Task: estimate the r2SCAN result for PbHf$_2$O$_5$ (lead hafnium oxide) (space group Pmmn, #59).
Answer: theoretical density 10.59 g/cm^3 and E$_{coh}$ per atom 6.75 eV atom⁻¹

Q: What does HSE06 give for Zn$_2$Zr$_3$O$_8$ (zinc zirconium oxide) (space group P4$_3$32, #212)?
A: The formation energy is -2.90 eV atom⁻¹.

Q: What does r2SCAN give for Sc$_2$Si$_2$O$_7$ (space group P$\bar{1}$, #2)?
A: The volume is 10.5 A^3/atom.
In the lab, Sc2Si2O7 (C2/m) shows a volume of 11.47 Å³/atom (diffraction).

Task: estimate the G0W0 from r2SCAN result for TiW$_2$O$_8$ (titanium tungsten oxide) (space group C2/c, #15).
Answer: computed direct–fundamental quasiparticle gap difference (G₀W₀, electron–hole interaction neglected) 0.00 eV

Task: estimate the r2SCAN result for a (101)-oriented Ni$_2$SrSi$_2$N surface (space group I4/mmm, #139) (remark: on (101), O next to Ni and Sr, H to Ni and Si).
Answer: H$_2$O dissociated-state energy with the fragments next to each other (r2SCAN meta-GGA) -1.28 eV

Q: What does HSE06 give for AuAgTeSe$_3$ (space group P2$_1$/m, #11)?
A: The computed band gap is 0.23 eV.

Q: What does r2SCAN+U give for Cs$_3$RbCu$_4$S$_8$O$_{32}$ (space group P$\bar{1}$, #2)?
A: The theoretical density is 3.57 g/cm^3 and the ΔE vs. competing phases is 45 meV/atom.

Task: estimate the r2SCAN+rVV10 result for Ti$_3$Hg$_3$O (titanium mercury oxide) (space group Fd$\bar{3}$m, #227).
Answer: magnetization M 0.00 μ_B/atom